Calculated properties

Calculations on NaGeBiTe3 (space group P3m1) (-1% uniaxial strain along [0001]) with DD-r2SCANH yield a calculated bandgap of 1.30 eV.

With HSE06 hybrid DFT, we obtain for YScTa₂O₈ (space group I4̄) (using the YLuTa₂O₈ cell parameters) a calculated bandgap of 5.52 eV.

Calculations on NiAg₂Cu₂Ir₂ (space group P1) (Cm-type order, 46% pairs of dissimilar atoms) with GGA-PBEsol (remark: doubtful: the average over energy may be far from the value at the Fermi level itself, and can even change the other way) yield a density of states within about 0.4 eV of the Fermi energy of 0.830 states/eV per atom.

Calculations on H₄MnAs₃NS₆ (space group R3) (ε_biax = +0.75% in the (0001) plane) with GGA-PBEsol (remark: doubtful) yield an effective mass of electrons of 0.89 m_e.

Calculations on LuPd₃Au (space group P1) with r2SCAN+D3(BJ) yield a calculated bandgap of 0.00 eV.

With HSE06 hybrid DFT, we obtain for Mn₂N (space group P3̄1m) (120° spin structure) a maximum local spin moment of 3.431 μB. Experimentally, Mn2N (orthorhombic, Pbcn) has an ordered moment of 1.6 μB (for Mn, 120 K).

Calculations on La4CuO7 (space group C2/m) with r2SCAN meta-GGA yield an a-axis length of 13.34 Å, a unit-cell parameter b of 4.050 Å, a c of 9.205 Å, a volumetric mass density of 6.685 g cm⁻³, an average nearest-neighbour interatomic distance of 2.200 Å and a β (conventional cell) of 133.1 degrees.

With mBEEF, we obtain for InAl2N2Sb (space group Cm) a density of states within about 0.2 eV of the Fermi energy of 0.181 states/eV per atom.

Calculations on CaMoS₄ (space group I4₁/a) with mBJ yield an effective mass of electrons of 1.01 m_e.

With EAM (force field), we obtain for B2 W₀.₅Mo₀.₅ (space group Pm3̄m) (+2% biaxial strain in (001), no Poisson relaxation) a wavenumber of the lowest-lying optical phonon at the Brillouin zone centre (negative if imaginary) of 176.9 cm-1.

With HSEsol, we obtain for IrSn₂ (space group Fm3̄m) (ε_biax = +0.8% in the (001) plane) a density of states within about 0.2 eV of the Fermi energy of 0.358 states/eV per atom and an average Fermi velocity of 8.746 10⁵ m/s.

With PET-MAD-S 1.6+D3(BJ) (machine-learned potential), we obtain for NO2 (space group P-1) (at 6 GPa) an average volume per atom of 10.2 Å³ per atom. In the lab, NO2 (P21/c) at ambient pressure shows a volume of 13.54 Å³/atom (228 K, diffraction).

With HSE06 hybrid DFT, we obtain for antiperovskite Ca₃SnO (uniaxial strain ∥ [111]: +1.5%, transverse dimensions constant) a calculated minimum direct band gap of 0.470 eV, a strain-induced change in total energy of 1.867 meV/atom and a uniaxial stress σ (positive in tension) of 1.946 GPa.

With SCAN, we obtain for HfTi₂N₃ (space group C2/m) (ε_biax = -1% in the (010) plane) a density of states within about 0.4 eV of the Fermi energy of 0.378 states/eV per atom.

Calculations on PtNb₂S₄Se₂ (space group C2/m) with rVV10 yield an average volume per atom of 20.9 Å³ per atom.

With HSE06+D3, we obtain for Kr (space group Fm3̄m) (at 6 gigapascals) an onset of the high-absorption region (α ≥ 10/μm) of 9.973 eV, a reflectance (589 nm) of 5.153 %, a n(589 nm) of 1.587, an extinction coefficient k at 589 nm of 0.000, a n(193 nm) of 1.699 and an extinction coefficient k at 193 nm of 0.000. In experiments on Kr (solid, Fm-3m) at ambient pressure, the refractive index is 1.346 (at 546.1 nm, solid at the triple point).

With DSH, we obtain for KLaO2 (space group P63/mmc) (at 10 GPa) a calculated bandgap of 6.60 eV.

With r2SCAN meta-GGA, we obtain for Lu₆Ga₂N (space group Fm3̄m) a K_0 of 74 GPa.

With OFR2, we obtain for InGaAl₈As₄P₆ (space group Pm) (remark: doubtful) an effective mass of electrons of 0.35 m_e.

Calculations on MgCrGaO₄ (space group Imma) with BEEF-vdW (remark: not the ground state; doubtful: it includes the strain energy of another functional's geometry) yield a formation energy from the elements of -2.25 eV/atom.

Calculations on Sr2HfSe4 (space group I4/mmm) (on the lattice of Ba2HfSe4) with HSE06 hybrid DFT yield an average nearest-neighbour interatomic distance of 2.773 Å and a mean Sr-site bond distance (CN = 9) of 3.519 Å.

Calculations on Co₄Ga₃Ge (space group R3̄m) with MACE-MPA-0 (machine-learned potential) yield an average volume per atom of 11.9 Å³ per atom.

Calculations on K5AgO2Te (space group P4/mmm) with GGA-PBEsol yield a K_0 of 24 GPa.

Calculations on LiAg₄ (space group Immm) with HSE12 yield an average volume per atom of 17.3 Å³ per atom.

With r2SCAN meta-GGA, we obtain for SrNiTeO6 (space group P312) a C13 of 62.44 GPa, a C33 of 135.1 GPa, a C44 of 46.33 GPa, a polycrystalline Poisson's ratio ν (Hill average) of 0.290, a longitudinal wave velocity of the polycrystalline aggregate of 5.980 km s⁻¹ and a transverse sound velocity v_t of the polycrystalline aggregate of 3.253 km s⁻¹.

With GGA-PBEsol, we obtain for Ta₈Ru₃Zn (space group P4/mmm) an average volume per atom of 16.2 Å³ per atom.

Calculations on MgZr3C (space group Pm-3m) with MACE-MPA-0 (machine-learned potential) (remark: without LO-TO splitting) yield a top zone-centre optical mode of 334 cm-1.

Calculations on Al₂SSe₂ (space group I4₁md) (uniaxial strain ∥ [110]: -3.6%, transverse dimensions constant) with HSE06 hybrid DFT yield a calculated minimum direct band gap of 3.447 eV, a hole eff. mass (directional harmonic avg.) of 0.596 m_e, a strain-induced change in total energy of 5.501 meV/atom and a uniaxial stress σ (positive in tension) of -1.696 GPa.

With SevenNet-0 (machine-learned potential), we obtain for MgB₂SiN₄ (space group I4̄2m) (remark: without LO-TO splitting) a top zone-centre optical mode of 953 cm-1.

Calculations on CdCuO₂ (space group I4̄2d) with r2SCAN meta-GGA (remark: doubtful) yield a c of 9.770 Å.

With SevenNet-0 (machine-learned potential), we obtain for Cs₂LiVI₆ (space group P3̄m1) (+1% [0001] uniaxial strain) a strain-induced change in total energy of 0.192 meV/atom and a uniaxial stress σ (positive in tension) of 0.188 GPa.

Calculations on BaFeSb₂O₆ (space group R3) with GGA-PBEsol yield a C44 of 27.37 GPa, a maximum local spin moment of 3.662 μB and a polycrystalline Poisson's ratio ν (Hill average) of 0.374.